DFT results

BiNbK2O6 (#225) | MACE-MPA-0 (machine-learned potential) (remark: without LO-TO splitting) | highest phonon wavenumber at q = 0 (without LO–TO splitting) 746 1/cm
lanthanum scandate (#156) | PBE (remark: without LO-TO splitting) | highest phonon wavenumber at q = 0 (without LO–TO splitting) 566 1/cm
Co12WNb3 (#123) | PET-OMat-S (machine-learned potential) (remark: without LO-TO splitting) | highest phonon wavenumber at q = 0 (without LO–TO splitting) 261 1/cm
zincblende indium arsenide (#216), +6.75% shear strain between [001] and [110] | PBE+D3(BJ) (remark: without LO-TO splitting) | highest phonon wavenumber at q = 0 (without LO–TO splitting) 214 1/cm; vs experimental value: unstrained InAs (zinc blende, F-43m): highest zone-centre phonon 218.7 cm⁻¹ (300 K, micro-Raman backscattering)
Ga2TeSe (#187), at 3 GPa | PET-MAD-S 1.6+D3(BJ) (machine-learned potential) (remark: without LO-TO splitting) | highest phonon wavenumber at q = 0 (without LO–TO splitting) 320 1/cm
alumina (#160), +2.4% uniaxial strain along [0001], other dimensions held | PBEsol (remark: without LO-TO splitting) | highest phonon wavenumber at q = 0 (without LO–TO splitting) 856 1/cm; vs experimental value: unstrained Al2O3 (corundum, R-3c): highest zone-centre phonon 751 cm⁻¹ (ceramic, Raman backscattering)
Sn3S2Se (#71), on the lattice of Pb3S2Se | PBEsol (remark: without LO-TO splitting) | highest phonon wavenumber at q = 0 (without LO–TO splitting) 172 1/cm
Al2TiSc3O9 (#123) | SevenNet-l3i5 (machine-learned potential) (remark: without LO-TO splitting) | highest phonon wavenumber at q = 0 (without LO–TO splitting) 795 1/cm
Co2Cu (#12) | PET-OMat-S (machine-learned potential) (remark: without LO-TO splitting) | highest phonon wavenumber at q = 0 (without LO–TO splitting) 278 1/cm
L10 PdPt | EAM (force field) (remark: without LO-TO splitting) | highest phonon wavenumber at q = 0 (without LO–TO splitting) 194 1/cm
ScHfNi4 (F-43m) | PET-OMat-S (machine-learned potential) (remark: without LO-TO splitting) | highest phonon wavenumber at q = 0 (without LO–TO splitting) 341 1/cm
Ba2LaAg5Se6 (C2/m) | MACE-MPA-0 (machine-learned potential) (remark: without LO-TO splitting) | highest phonon wavenumber at q = 0 (without LO–TO splitting) 216 1/cm